First-principles data

1. orthorhombic SnGaHf₄ (Pbcm, No. 57), superlattice with 2/2 periodicity: r2SCAN meta-GGA E_form -0.39 eV/atom
2. orthorhombic Ni₃Ir₃ZrHf (Pmm2, No. 25), superlattice with 1/1 periodicity: MACE-MPA-0 (machine-learned potential) bulk modulus B_0 219 GPa
3. orthorhombic GaCdNiCo₂CuFe₂ (Pmm2, No. 25), superlattice with 1/1 periodicity: rev-vdW-DF2 (remark: doubtful: it includes the strain energy of another functional's geometry) E_form 0.05 eV/atom
4. TlCaSCl, free-standing 2D crystal, 2L, parallel, top-layer Tl over bottom-layer Cl: HSE12s (remark: doubtful) electron affinity (EA) 6.18 eV
5. monoclinic GaPdNiBa (P2₁/m, No. 11), superlattice with 2/2 periodicity: r2SCAN meta-GGA ρ 6.907 g/cc, average nearest-neighbor distance 2.636 Å, a-axis lattice constant 7.458 Å, cell parameter along the b axis 4.299 Å, lattice parameter c 11.46 Å, angle between the a and c axes of the conventional cell 103.1 degrees
6. orthorhombic In₄Ir (Fmmm, No. 69): PET-MAD-S 1.6 (machine-learned potential) elastic-constant Debye temperature T_D 151.5 K
7. tetragonal LiBSe₂ (I4̄2d, No. 122): MACE-MPA-0 (machine-learned potential) E_form -0.55 eV/atom
8. cubic Au₂Li (Fd3̄m, No. 227): WC density of states within about 0.4 eV of the Fermi energy 0.269 states/eV per atom
9. CdNiSn2N4 (P2221), 2 + 2 superlattice: r2SCAN meta-GGA magnetization M 0.25 μ_B/atom
10. triclinic ordered In₀.₅Ga₀.₅VO₄ (P1̄, No. 2), superlattice with 2/2 periodicity: r2SCAN meta-GGA cell volume per atom 10.5 A^3/atom
11. CoFeAl4 (P4/mmm): GGA-PBEsol theoretical electronic band gap 0.00 eV
12. orthorhombic sodium germanate (Cmc2₁, No. 36): r2SCAN+rVV10 E_form -2.02 eV/atom
13. orthorhombic PdNiNb (Pmmm, No. 47), superlattice with 1/1 periodicity: MS-PBEl density of states within about 0.4 eV of the Fermi energy 0.700 states/eV per atom
14. monoclinic ordered GaP₀.₅As₀.₅ (Cm, No. 8): r2SCAN meta-GGA theoretical electronic band gap 1.34 eV [measured: GaP0.5As0.5 (alloy, F-43m): band gap 2.0 eV (300 K)]
15. tetragonal Fe₃MnHf₄ (P4/mmm, No. 123): BLYP maximum local spin moment 0.000 μ_B
16. TaNbS (P21/m), 2 + 2 superlattice: rVV10 E_form -0.66 eV/atom
17. hexagonal TaLiO₂ (P6₃/mmc, No. 194): GGA-PBEsol bulk modulus B_0 173 GPa
18. tetragonal Mg₂BaSb₂ (I4/mmm, No. 139): SG4 median photon energy of the optical transitions 2.690 eV
19. tetragonal ordered Zr₀.₅Ti₀.₅SiO₄ (I4̄m2, No. 119), superlattice with 1/1 periodicity: GGA-PBEsol directionally averaged hole effective mass (harmonic mean) 2.183 m_0
20. rhombohedral Tl₂PbCaSe₂Br₂ (R3m, No. 160), superlattice with 2/2 periodicity: r2SCAN+rVV10 cell volume per atom 31.7 A^3/atom
21. tetragonal GaCo₃Sc₄ (P4/mmm, No. 123): MACE-MPA-0 (machine-learned potential) stiffness matrix element C44 49.82 GPa, polycrystalline Poisson's ratio ν (Hill average) 0.297, speed of sound (longitudinal, polycrystalline) 5.494 km s⁻¹, shear sound speed (polycrystalline) 2.954 km s⁻¹, elastic-constant Debye temperature T_D 387.9 K
22. FeNi2W (P4/mmm): HSE06 hybrid DFT theoretical electronic band gap 0.00 eV
23. tetragonal Co₂CaSiGe (I4mm, No. 107): GGA-PBEsol density of states within about 0.4 eV of the Fermi energy 0.527 states/eV per atom
24. hexagonal Al₂AuKO₄ (P6̄m2, No. 187), superlattice with 1/1 periodicity: r2SCAN meta-GGA conduction-band effective mass 0.95 m_0
25. rhombohedral ordered LiLuPdSi₀.₅Ge₀.₅ (R3m, No. 160), superlattice with 1/1 periodicity: GGA-PBEsol bulk modulus B_0 107 GPa
26. Sc3PS2 (Immm): PET-OMat-S (machine-learned potential) cell volume per atom 18.2 A^3/atom
27. tetragonal PtIrRh₆ (P4/nmm, No. 129), superlattice with 2/2 periodicity: GGA-PBEsol cell volume per atom 13.7 A^3/atom
28. CdHgSn2Se2 (Pccm), 1 + 1 superlattice: r2SCAN-L (remark: doubtful) density of states within about 0.4 eV of the Fermi energy 0.174 states/eV per atom
29. YCoFeSiGe (Pmn21), 2 + 2 superlattice: GGA-PBEsol E_form -0.73 eV/atom
30. Ta5VPdAu (Pmm2), 1 + 1 superlattice: rMS-RPBEl (remark: doubtful: it includes the strain energy of another functional's geometry) E_form -0.15 eV/atom
31. orthorhombic Cu₅Ti (Cmmm, No. 65): EAM (force field) (remark: doubtful: it relaxed to a cell whose proportions differ from the given one's by over 8%) elastic-constant Debye temperature T_D 251.9 K
32. rhombohedral niobium disulphide (R3m, No. 160): SG4 density of states within about 0.4 eV of the Fermi energy 0.582 states/eV per atom